First-principles data

Formula  Space group  Case  Method  Remark  Result  experiment
SrCaAu2In8  Pmm2, orthorhombic  -  PET-OMat-S (machine-learned potential)  -  formation energy -0.33 eV/atom  -
K4Au4SnSi  C2, monoclinic  -  MS-PBEl  -  density of states within about 0.2 eV of the Fermi level 0.244 states/eV per atom  -
BaPd2Sb2  I4/mmm, tetragonal  +3.6% [100] uniaxial strain, lateral dimensions fixed  LDA  -  calculated band gap 0.00 eV  -
NaRuO3  R-3c, rhombohedral  -  r²SCAN  not the ground state  density 5.291 g/cm³; mean distance to the nearest neighbour 2.001 Å; lattice constant a 5.360 Å; lattice constant c 13.02 Å; mean distance from the Na site to its 3 nearest neighbours 2.265 Å  -
La3LuCo4Sn2  Amm2, orthorhombic  -  PET-OMat-S (machine-learned potential)  -  bulk modulus 68 GPa  -
Ni4Mn3Fe  I4/mmm, tetragonal  -  r²SCAN-L  -  net magnetic moment 2.06 μB/atom  -
naphthalene (C10H8)  -  under 0.5 GPa pressure  DD-RSH-CAM  -  calculated smallest direct gap 5.406 eV  C10H8 (P21/c) at ambient pressure: band gap 5.5 eV (upper end of the quoted range of measured gaps)
Mo2IrCo  P4/mmm  -  r²SCAN+rVV10  -  volume 13.7 Å³/atom  -
NbMoSe4  P-3m1, trigonal  uniaxially strained by -0.75% along [11-20]  r²SCAN+D3(BJ)  -  mean transverse strain 0.149 %  -
Ga3AlN2As2  P3m1  -  r²SCAN+SOC  -  formation energy -0.34 eV/atom  -
bismuthinite (Bi2S3)  Pnma  -1% uniaxial strain along [001]  M06  -  calculated smallest direct gap 2.821 eV  Bi2S3 (Pnma): smallest direct gap 1.7 eV (electrodeposited film)
GeCl4  I-42m, tetragonal  under 6 GPa pressure  HSE06+D3  -  mean electron effective mass 0.90 m_e  -
Ni2CuIn5  Imm2, orthorhombic  under 4 GPa pressure  PBEsol  -  density of states within about 0.2 eV of the Fermi level 0.428 states/eV per atom  -
CaNi4Ga3  R-3m  -  r²SCAN  -  formation energy -0.34 eV/atom  -
Mg5ZnSe3Te3  P3m1, trigonal  -  HSE06  -  calculated band gap 2.53 eV  -
YRh2B2C  I4/mmm, tetragonal  under 20 GPa pressure  r²SCAN+SOC  -  density of states within about 0.2 eV of the Fermi level 0.301 states/eV per atom  -
Cu2Sb-type MnAlGe  P4/nmm, tetragonal  uniaxially strained by -1% along [100]  rev-vdW-DF2+SOC  -  net magnetic moment 0.58 μB/atom  unstrained MnAlGe (Cu2Sb type, P4/nmm): saturation moment per atom 0.567 μB
Sr2HgGe  Pm-3m, cubic  -  r²SCAN  doubtful  energy relative to the Fm-3m order 67.43 meV/atom  -
AgNi2AlTe4  I-42m  on the lattice of AgZn2AlTe4  r²SCAN  -  density of states within about 0.2 eV of the Fermi level 0.799 states/eV per atom; shear modulus (Hill average) 15.10 GPa; Young's modulus (Hill average) 39.32 GPa; elastic constant C11 47.56 GPa; elastic constant C12 23.88 GPa; elastic constant C13 27.64 GPa  -
delta′-NbN  P63/mmc  +2.25% shear strain between [0001] and [1-100]  BLYP  -  density of states within about 0.2 eV of the Fermi level 0.221 states/eV per atom; mean Fermi velocity 4.099 10⁵ m/s; energy relative to the unstrained cell 2.963 meV/atom; shear stress 3.794 GPa  -
WTiSi2  Pmn2_1, orthorhombic  (010) biaxial strain, ε = -3.6%  TPSS  -  density of states within about 0.2 eV of the Fermi level 0.649 states/eV per atom  -
CdTe  P4_2/mnm, tetragonal  +2.25% [001]/[110] shear strain  rev-vdW-DF2  -  calculated smallest direct gap 0.606 eV  unstrained CdTe (F-43m): band gap 1.45 eV (298 K)
MgSc2Co  P4/mmm  -  revTPSS  doubtful: the cell isn't fully relaxed  volume 19.2 Å³/atom  -
Co4PtSi5  P4/m, tetragonal  -  SevenNet-l3i5 (machine-learned potential)  without LO-TO splitting  highest zone-center phonon frequency 421 cm-1  -